DFT results

- Li2LaGa [Fm-3m]: RPBE+D3 (remark: doubtful) electronic DOS in a window of about ±0.2 eV centered on the Fermi energy 0.298 states/eV per atom
- tetragonal MnFe2Pt3 [P4/mmm]: WC electronic DOS in a window of about ±0.2 eV centered on the Fermi energy 0.717 states/eV per atom, spin polarisation of the electronic states near the Fermi level -32.90 %, maximum spin magnetic moment on a single atom 3.534 μB
- orthorhombic zinc silicon nitride [Pna2_1], strained +6.75% in shear between [010] and [001]: DFT (PBE) conduction-band effective mass 0.32 m0
- orthorhombic AuZnGa4 [Pmn2_1]: DFT (PBEsol) average volume per atom 17.4 Å³ per atom
- SrBaRu2O6 [Fm-3m]: PET-OMat-S (machine-learned potential) bulk elastic modulus 153 GPa
- monoclinic GaAlO3 [Cm], under biaxial strain of -3% in the (001) plane, other dimensions fixed: DFT (PBE) conduction-band effective mass 0.33 m0
- tetragonal YSc2InN4 [I4/mmm]: mBJ theoretical energy band gap 1.45 eV
- orthorhombic NaSrMnO3 [Cmce]: PBE+U unit cell dimension a 5.581 Å, unit cell dimension b 11.23 Å, cell parameter along the c axis 11.99 Å
- cubic TaRu3 [Pm-3m], uniaxial strain ε = +1% along [110]: DFT (r2SCAN) electronic DOS in a window of about ±0.2 eV centered on the Fermi energy 1.066 states/eV per atom, average band velocity magnitude at EF 5.010 10⁵ m/s
- RhIr3O8 [Cmmm], +3.38% shear strain between [001] and [010]: DFT (PBEsol) electronic DOS in a window of about ±0.4 eV centered on the Fermi energy 0.480 states/eV per atom, energy relative to the unstrained structure 4.117 meV per atom, shear stress 3.693 GPa
- SiC [P3m1], +2.4% biaxial strain in the (10-10) plane: GW (G₀W₀@PBEsol) theoretical minimum direct band gap 3.704 eV [expt.: unstrained SiC (3C, F-43m): smallest direct gap 6.0 eV (298 K)]
- cubic PbMoO3 [Pm-3m], keeping the PbBiO3 lattice: DFT (r2SCAN) electronic DOS in a window of about ±0.4 eV centered on the Fermi energy 0.621 states/eV per atom
- tetragonal Hf3ZrO8 [P-4m2], (100) biaxial strain, ε = +1%: DFT (PBE) hole conductivity effective mass (directional harmonic mean) 1.274 m0, energy relative to the unstrained structure 1.516 meV per atom, mean in-plane normal stress in the tension-positive convention 2.388 GPa
- monoclinic PdNi3Ge2Si2 [Pm], (010) biaxial strain, ε = -0.75%: AM05 theoretical energy band gap 0.00 eV
- hexagonal CoAg2Cu [P-6m2]: DFT (r2SCAN) electronic DOS in a window of about ±0.2 eV centered on the Fermi energy 0.431 states/eV per atom, average band velocity magnitude at EF 6.516 10⁵ m/s, spin polarisation of the electronic states near the Fermi level -37.49 %, maximum spin magnetic moment on a single atom 2.101 μB
- tetragonal hafnia, (001) biaxial strain, ε = -1%: MACE-MPA-0 (machine-learned potential) average volume per atom 11.1 Å³ per atom [expt.: unstrained HfO2 (P21/c): volume 11.53 Å³/atom (diffraction)]
- monoclinic InGa3Al2N6 [Pm], uniaxial strain ε = +2% along [010]: HSE06@PBE theoretical minimum direct band gap 2.712 eV
- Ga5AlN6 [P3m1], +0.8% biaxial strain in the (0001) plane: PET-OMAD-S (machine-learned potential) average volume per atom 11.4 Å³ per atom
- Sc3GaN4 [P-6m2]: SevenNet-l3i5 (machine-learned potential) average volume per atom 13.0 Å³ per atom
- cubic BaSrHfZrO6 [F-43m]: DFT (PBEsol) energy per atom referenced to the P4/nmm atomic arrangement 3.633 meV per atom
- monoclinic InGaCl2Br2 [C2/m]: HSE06@PBE theoretical minimum direct band gap 2.774 eV
- WMoTe4, sheet, +0.8% biaxial strain in its plane: DFT (PBEsol) energy relative to the unstrained structure 1.548 meV per atom, average in-plane stress (tensile positive) 0.865 N/m
- monoclinic PdPTe [Cm], +2% strain along [100], no Poisson relaxation: DFT-LDA electronic DOS in a window of about ±0.2 eV centered on the Fermi energy 0.421 states/eV per atom, average band velocity magnitude at EF 7.602 10⁵ m/s, energy relative to the unstrained structure 3.294 meV per atom, axial stress under uniaxial loading (tensile positive) 2.805 GPa
- orthorhombic InAl5P2As4 [Pmm2], under biaxial strain of +2.4% in the (010) plane, other dimensions fixed: DFT (PBEsol) conduction-band effective mass 0.31 m0
- TaRuN2 [P-6]: PET-OMat-S (machine-learned potential) average volume per atom 11.3 Å³ per atom
- tetragonal IrCu7 [P4/mmm], uniaxial strain ε = -0.75% along [110]: DFT (PBEsol) electronic DOS in a window of about ±0.2 eV centered on the Fermi energy 0.456 states/eV per atom, energy relative to the unstrained structure 0.368 meV per atom, axial stress under uniaxial loading (tensile positive) -1.342 GPa
- B2 ScAg [Pm-3m]: optB88-vdW bulk elastic modulus 87 GPa
- monoclinic SnSiO4 [P2]: DFT (PBE) conduction-band effective mass 0.47 m0
- orthorhombic Ge2ZrSiO6 [Pmm2]: HSE06@PBE theoretical minimum direct band gap 3.428 eV
- MgCdZn2O4 [Amm2], +1% uniaxial strain along [100]: DFT (PBE) longest Zn bond length in the first coordination shell 2.074 Å, mean ε_trans -0.427 %
- TaWCo6 [P-6m2]: DFT (PBE) average volume per atom 11.8 Å³ per atom
- hexagonal WNbS4 [P-6m2]: PBE+D3(BJ) average volume per atom 18.0 Å³ per atom